With r²SCAN, we obtain for the Cd4ZnS3Se2(010) surface (space group #8) (4.1 Å thick) an electron affinity (EA) of 3.63 eV. With GGA-PBEsol, we obtain for the α-gallium sesquioxide(0001) surface (space group #167) (9.0 Å thick) an electron affinity (EA) of 4.07 eV. Experimentally, Ga2O3 (β) has an electron affinity of 4 eV (bulk). Calculations on the Bi2SSe2(100) surface (space group #62) (11.5 Å thick) with HSEsol yield an electron affinity (EA) of 4.28 eV. With HSE, we obtain for the (100) surface of CsCu5Se3 (space group Pmma) (19.8 Å film) an electron affinity (EA) of 3.94 eV. Calculations on the magnesium indium selenide(101) surface (space group #121) (20.7 Å thick) with r²SCAN yield an electron affinity (EA) of 4.87 eV. With r²SCAN, we obtain for the (11-20) surface of Pb3Sn2STe4 (space group R3m) (4.4 Å film) an electron affinity (EA) of 3.49 eV. Calculations on the BaAu2SnS4(010) surface (space group #23) (11.5 Å thick) with HSE yield an electron affinity (EA) of 4.06 eV. With GAM, we obtain for the (010) surface of Cd2ZnS3 (space group Pmn21) (12.1 Å film) an electron affinity (EA) of 4.03 eV. With r²SCAN+D4, we obtain for the magnesium boronitride(0001) surface (space group #176) (6.7 Å thick) an electron affinity (EA) of 2.55 eV. Calculations on the Cu2SiS3(110) surface (space group #36) (10.9 Å thick) with EV93 yield an electron affinity (EA) of 3.34 eV. With HSE, we obtain for the cadmium monosulfide(101) surface (space group #136) (10.7 Å thick) an electron affinity (EA) of 3.98 eV. As measured, CdS (P63mc) has an electron affinity of 4.8 eV (single crystal, photoemission). Calculations on the ordered Ga0.6Al0.4As(100) surface (space group #119) (4.0 Å thick) with r²SCAN yield an electron affinity (EA) of 3.61 eV. With vdW-DF3-opt1, we obtain for the magnesium selenate(100) surface (space group #82) (13.5 Å thick) an electron affinity (EA) of 5.25 eV. Calculations on the (100) surface of In3Al2Sb5 (space group Imm2) (4.5 Å film) with HSE yield an electron affinity (EA) of 3.52 eV. With vdW-DF3-opt1, we obtain for the RbNaHgF6(11-20) surface (space group #149) (8.8 Å thick) an electron affinity (EA) of 7.69 eV. With r²SCAN, we obtain for the (010) surface of Ag2PdF4 (space group P21/c) (8.7 Å film) an electron affinity (EA) of 4.59 eV. With r²SCAN, we obtain for the CdSn5Se6(010) surface (space group #12) (12.5 Å thick) an electron affinity (EA) of 3.75 eV. Calculations on the CsMgTlTe2(010) surface (space group #12) (7.0 Å thick) with AM05 yield an electron affinity (EA) of 1.91 eV. Calculations on the (100) surface of Ga2Al3As3Sb2 (space group Imm2) (8.3 Å film) with DFT-LDA yield an electron affinity (EA) of 4.18 eV. Calculations on the Sr3SiCl2(100) surface (space group #71) (12.2 Å thick) with TM yield an electron affinity (EA) of 2.24 eV. Calculations on the (110) surface of CdZnS2 (space group Pmc21) (3.4 Å film) with GGA-PBEsol yield an electron affinity (EA) of 3.54 eV. Calculations on a 2D slab of Bi5SbS2Te7 (space group #8) (2 monolayers) with HSE06+D3(BJ) yield an electron affinity (EA) of 4.42 eV. Calculations on the (001) surface of KAsF6 (space group C2/m) (8.4 Å film) with r²SCAN yield an electron affinity (EA) of 3.59 eV. With r²SCAN, we obtain for the In2Ga2PSb3(11-20) surface (space group #156) (10.8 Å thick) an electron affinity (EA) of 3.83 eV. With HSE06+D3, we obtain for a 2D slab of InSiTe3 (space group #162) (2 monolayers) an electron affinity (EA) of 4.34 eV. Calculations on the caesium magnesium bromide(10-10) surface (space group #194) (6.5 Å thick) with HISS yield an electron affinity (EA) of 1.12 eV. With optB86b-vdW+U, we obtain for a 2D slab of vanadium(IV) selenide an electron affinity (EA) of 5.36 eV. With HISS, we obtain for the (100) surface of Ga2AsSb (space group Pmn21) (10.4 Å film) an electron affinity (EA) of 3.90 eV. With HISS, we obtain for the Ge5Si4C(11-20) surface (space group #160) (7.6 Å thick) an electron affinity (EA) of 4.64 eV. With HSEsol, we obtain for a 2D slab of hafnium(IV) sulfide (space group #166) (3 monolayers) an electron affinity (EA) of 5.14 eV. With HISS, we obtain for the (110) surface of La2Ti2O7 (space group C2/m) (17.3 Å film) an electron affinity (EA) of 1.58 eV. With rev-vdW-DF2, we obtain for the (100) surface of SrAgTaS4 (space group P21/m) (11.8 Å film) an electron affinity (EA) of 4.24 eV.